Task: estimate the HSE06@PBE result for a two-dimensional crystal of InSe (space group R3m, rhombohedral) (1 layer).
Answer: calculated E_g^dir 2.433 eV
When bulk InSe (rhombohedral, R3m) is measured, the smallest direct gap is 1.35 eV.

Task: estimate the HSE06 result for a sheet of MgCl2 (space group Pmma) (1 layer).
Answer: calculated E_g^dir 6.066 eV
Measurements on bulk MgCl2 (R-3m) find a band gap of 9.2 eV.

Task: estimate the HSE06@PBE result for Cs4RbF5 (space group C2/m).
Answer: calculated E_g^dir 7.512 eV

Task: estimate the vdW-DF-C09 result for Hf4ZrSe10 (space group C2/m).
Answer: calculated E_g^dir 0.466 eV

Q: What does LAK give for TlCl (space group Fm-3m, cubic)?
A: The calculated E_g^dir is 2.902 eV.
Measurements on TlCl (Pm-3m) find a smallest direct gap of 3.42 eV.

Q: What does PBE give for the (001) facet of rock salt PbS (space group Fm-3m, cubic) (8.8 Å film)?
A: The calculated E_g^dir is 0.898 eV.
When bulk PbS (rocksalt, Fm-3m) is measured, the smallest direct gap is 0.41 eV (300 K).

Task: estimate the HSE06@PBE result for the (10-10) facet of Li2HCl (space group R-3m, rhombohedral) (4.8 Å film).
Answer: calculated E_g^dir 4.839 eV

Task: estimate the HSE06@PBE result for the (10-10) facet of hexagonal LiZnSb (space group P63mc, hexagonal) (15.5 Å film).
Answer: calculated E_g^dir 1.181 eV

Task: estimate the HSE06@PBE result for the (10-10) facet of InGa5N6 (space group P31m, trigonal) (9.7 Å film).
Answer: calculated E_g^dir 2.654 eV

Q: What does PBE0@PBE give for the (100) facet of HfO2 (space group P42/nmc, tetragonal) (5.3 Å film)?
A: The calculated E_g^dir is 4.826 eV.
Experimentally, bulk HfO2 (monoclinic, P21/c) has a smallest direct gap of 5.61 eV (powder, 300 K, diffuse reflectance).

Q: What does HSE06@PBE give for the (100) facet of Al3PAs2 (space group I-4m2, tetragonal) (10.0 Å film)?
A: The calculated E_g^dir is 1.836 eV.

Task: estimate the HSE06@PBE result for the (11-20) facet of GaAl2PAs2 (space group P3m1, trigonal) (7.9 Å film).
Answer: calculated E_g^dir 2.105 eV

Task: estimate the HSE06@PBE result for SnGe2Se2Te (space group P3m1, trigonal).
Answer: calculated E_g^dir 0.621 eV

Task: estimate the HSE06@PBE result for the (100) facet of AlPO4 (space group I-4, tetragonal) (7.6 Å film).
Answer: calculated E_g^dir 5.628 eV

Task: estimate the LDA result for the (11-20) surface of ScGaN2 (space group R-3m) (6.2 Å film).
Answer: calculated E_g^dir 1.093 eV

Q: What does PBE0@PBE give for the (100) facet of Al2SeS (space group Pmn21, orthorhombic) (9.4 Å film)?
A: The calculated E_g^dir is 2.660 eV.